Simulation summary

1. TaVP2O10 (P4mm): r2SCAN meta-GGA formation energy -2.64 eV per atom
2. Ag2CdSiSeTe3 (#8): r2SCAN meta-GGA theoretical band gap 0.64 eV
3. La2Ni2Ga(100) surface (#127), 3.6-Å-thick slab: r2SCAN meta-GGA mean distance to the nearest neighbour 2.479 Å, distance between the film's outermost nuclei 2.928 Å, shortest distance between two atoms 2.442 Å
4. Pd5Se4(010) surface (#14), 9.2-Å-thick slab: HSE06 hybrid DFT (remark: doubtful: it includes the strain energy of another functional's geometry) surface energy 0.80 J/m²
5. Fe5Pt4Ni7 (#47): PBEsol+DMFT largest lasting moment of a d shell in the paramagnet 2.669 μB, largest instantaneous moment of a d shell 2.858 μB
6. FePO4 (ferric phosphate) (#2), neutral vacancy on the iron sublattice (V_Fe), simulation box of 36 atoms: DFT (PBEsol) (remark: doubtful: the cell isn't fully relaxed) theoretical widest gap near the Fermi level 0.250 eV, theoretical gap between filled and empty levels 0.250 eV
7. Mg2Au4AgAl(11-20) surface (#166), 6.8-Å-thick slab: HSE06 hybrid DFT density of states within about 0.2 eV of the Fermi level 0.321 states/eV per atom
8. AgAlO2 (silver aluminum oxide) (#33), zinc substitutional on aluminum (Zn_Al), 1/8 substitution: PBEsol+U (remark: doubtful: the moment doesn't fit the electron count, so bands are partly filled on this k-mesh) theoretical widest gap near the Fermi level 0.664 eV, theoretical gap between filled and empty levels 0.000 eV; vs measured: AgAlO2 (Pna21): optical gap 2.8 eV (give or take 0.1, at an unstated temperature, by diffuse reflectance, on a powder)
9. Ni2B (I4/mcm), Mn substituting for Ni, 1 in 16: HSE12 density of states within about 0.4 eV of the Fermi level 0.139 states/eV per atom, spin polarisation near the Fermi level 24.10 %, net spin moment of the cell 10.17 μB, largest spin moment on one atom 3.816 μB
10. Sc2InS, film, in (11-20) orientation,, film thickness ~9 Å, plane indexed on the ordered lattice, Se replacing the outermost S atoms: HSEsol work function 3.05 eV
11. Cu2CdSnS2Se2 (#42), arsenic substitutional on selenium (As_Se), 1/8 substitution: r²SCAN+D3(BJ) substitution energy 1.13 eV
12. CaMnF6 (#12): r2SCAN meta-GGA volume 15.1 Å³ per atom
13. Sc8TiC6 (P1), close pair: PET-MAD-S 1.6 (machine-learned potential) (remark: doubtful: the cell, or its vacuum, may be too small for this result) interaction energy of the pair (negative for attraction) 0.023 eV
14. YLuF6 (#225): LAK theoretical widest gap near the Fermi level 6.436 eV, theoretical gap between filled and empty levels 6.436 eV
15. SrPtGe3(100) surface (#107), 6.7-Å-thick slab: rVV10 (remark: doubtful: it includes the strain energy of another functional's geometry) surface energy 0.78 J/m²
16. TaPtZn2 (#99), tungsten substitutional on tantalum (W_Ta), 1/8 substitution: MACE-MPA-0 (machine-learned potential) substitution energy 0.68 eV